DFT results

compound; space group; system; theory; remark; result; lab value
ZrS2 (zirconium sulfide); -; two-dimensional structure, under an in-plane biaxial strain of +1.5%; SevenNet-l3i5 (machine-learned potential); -; lowest optical phonon at the zone centre (negative if imaginary) 142.1 cm⁻¹; -
WMoS3Te; No. 156; +1.5% isotropic strain within the (0001) plane; PBE+D3(BJ); -; lowest optical phonon at the zone centre (negative if imaginary) 31.99 cm⁻¹; -
trigonal Te; No. 154; [1-100] axis strained uniaxially by -4.5%; r2SCAN+rVV10; -; lowest optical phonon at the zone centre (negative if imaginary) 82.17 cm⁻¹; -
TaPtSi2 (tantalum platinum silicide); No. 31; -; PET-OMAD-S (machine-learned potential); -; lowest optical phonon at the zone centre (negative if imaginary) 51.12 cm⁻¹; -
Pb3Cu3Sb2WO14; No. 150; -; CHGNet 0.3.0 (machine-learned potential); -; lowest optical phonon at the zone centre (negative if imaginary) -91.56 cm⁻¹; -
InAlPSb; R3m; -; LDA; -; lowest optical phonon at the zone centre (negative if imaginary) 51.85 cm⁻¹; -
CuAu-ordered Ga2SbAs; No. 115; +0.8% isotropic strain within the (110) plane; LDA; -; lowest optical phonon at the zone centre (negative if imaginary) 62.39 cm⁻¹; -
RbSn2AsBr2; No. 187; -; PBE; -; lowest optical phonon at the zone centre (negative if imaginary) 36.93 cm⁻¹; -
intermetallic Ru3Rh; No. 187; -1% isotropic strain within the (0001) plane; PET-MAD-S 1.6 (machine-learned potential); -; lowest optical phonon at the zone centre (negative if imaginary) 117.4 cm⁻¹; -
As2S3; No. 12; -; PBE+D3(BJ); -; lowest optical phonon at the zone centre (negative if imaginary) 63.23 cm⁻¹; -
SnSi5Ge6; No. 115; -; PET-OMAD-S (machine-learned potential); -; lowest optical phonon at the zone centre (negative if imaginary) 43.59 cm⁻¹; -
B1 AlN; -; +0.8% isotropic strain within the (111) plane; PET-MAD-S 1.6 (machine-learned potential); -; lowest optical phonon at the zone centre (negative if imaginary) 424.3 cm⁻¹; -
TiSnGe2O8; No. 65; -; PBEsol; -; "lowest optical phonon at the zone centre (negative if imaginary) 125.1 cm⁻¹; mean electronic relative permittivity 5.210; long-wavelength refractive index (mean over directions) 2.283"; -
Sr2ZrTiO6 (strontium zirconium titanium oxide); No. 38; -; rigid-ion Morse (force field); doubtful; lowest optical phonon at the zone centre (negative if imaginary) 93.24 cm⁻¹; -
β-Si3N4; P63/m; +1.2% biaxial strain in the (0001) plane; PBEsol; -; "lowest optical phonon at the zone centre (negative if imaginary) 181.4 cm⁻¹; mean electronic relative permittivity 4.347"; unstrained Si3N4 (P63/m): electronic permittivity = 4
GaAl3O6 (gallium aluminum oxide); No. 148; +2% isotropic strain within the (0001) plane; PBEsol; -; "lowest optical phonon at the zone centre (negative if imaginary) 204.0 cm⁻¹; mean electronic relative permittivity 3.435; long-wavelength refractive index (mean over directions) 1.853; birefringence (extraordinary less ordinary index) 0.003"; -
LiHNb2O6; No. 146; -; PBEsol; -; "lowest optical phonon at the zone centre (negative if imaginary) -1419 cm⁻¹; mean electronic relative permittivity 6.283; long-wavelength refractive index (mean over directions) 2.506; birefringence (extraordinary less ordinary index) -0.100"; -
Mg2Si (magnesium silicide); No. 225; using the Mg2Ge cell parameters; PBEsol; -; lowest optical phonon at the zone centre (negative if imaginary) 250.4 cm⁻¹; -
Bi2O3 (bismuth oxide); No. 227; -; rev-vdW-DF2; -; lowest optical phonon at the zone centre (negative if imaginary) 34.20 cm⁻¹; -
HfSSe; No. 156; [11-20] axis strained uniaxially by +1%; PET-OMAD-S+D3(BJ) (machine-learned potential); -; lowest optical phonon at the zone centre (negative if imaginary) 112.7 cm⁻¹; -
FeCoF4; Cmmm; -2.4% uniaxial strain along [010]; vdW-DF-C09; -; lowest optical phonon at the zone centre (negative if imaginary) -47.84 cm⁻¹; -
AgAlSSe; No. 160; +3% biaxial strain in (0001), no Poisson relaxation; r2SCAN+D3(BJ); -; lowest optical phonon at the zone centre (negative if imaginary) 49.16 cm⁻¹; -
intermetallic Ti2CoCu; No. 123; -; PBE; -; lowest optical phonon at the zone centre (negative if imaginary) 105.2 cm⁻¹; -
intermetallic CoAgZn2; No. 123; -1% isotropic strain within the (001) plane; PBE; -; lowest optical phonon at the zone centre (negative if imaginary) 87.32 cm⁻¹; -
Sr2CaO3 (strontium calcium oxide); No. 164; -; PBE; -; "lowest optical phonon at the zone centre (negative if imaginary) 93.72 cm⁻¹; mean electronic relative permittivity 3.816; long-wavelength refractive index (mean over directions) 1.953; birefringence (extraordinary less ordinary index) 0.001"; -
3R-MoSSe; -; -; MACE-MPA-0+D3(BJ) (machine-learned potential); -; lowest optical phonon at the zone centre (negative if imaginary) 196.3 cm⁻¹; -
In2GaAl2P5 (indium gallium aluminum phosphide); No. 160; -; PBEsol; -; lowest optical phonon at the zone centre (negative if imaginary) 42.20 cm⁻¹; -
TaWCO; P3m1; -; PET-OMAD-S (machine-learned potential); -; lowest optical phonon at the zone centre (negative if imaginary) 73.18 cm⁻¹; -
CdHgSTe; No. 25; -; Stillinger-Weber (force field); -; lowest optical phonon at the zone centre (negative if imaginary) 43.30 cm⁻¹; -
hexagonal close-packed Zr; -; -3% isotropic strain within the (10-10) plane; PET-OMat-S (machine-learned potential); -; lowest optical phonon at the zone centre (negative if imaginary) 62.40 cm⁻¹; -
CsBa2PI2; No. 187; using the CsBa2PBr2 cell parameters; LDA; -; lowest optical phonon at the zone centre (negative if imaginary) 52.10 cm⁻¹; -
ZrPCl; No. 156; -0.8% isotropic strain within the (0001) plane; PBE+D3(BJ); -; "lowest optical phonon at the zone centre (negative if imaginary) 134.0 cm⁻¹; mean electronic relative permittivity 10.15; long-wavelength refractive index (mean over directions) 3.186"; -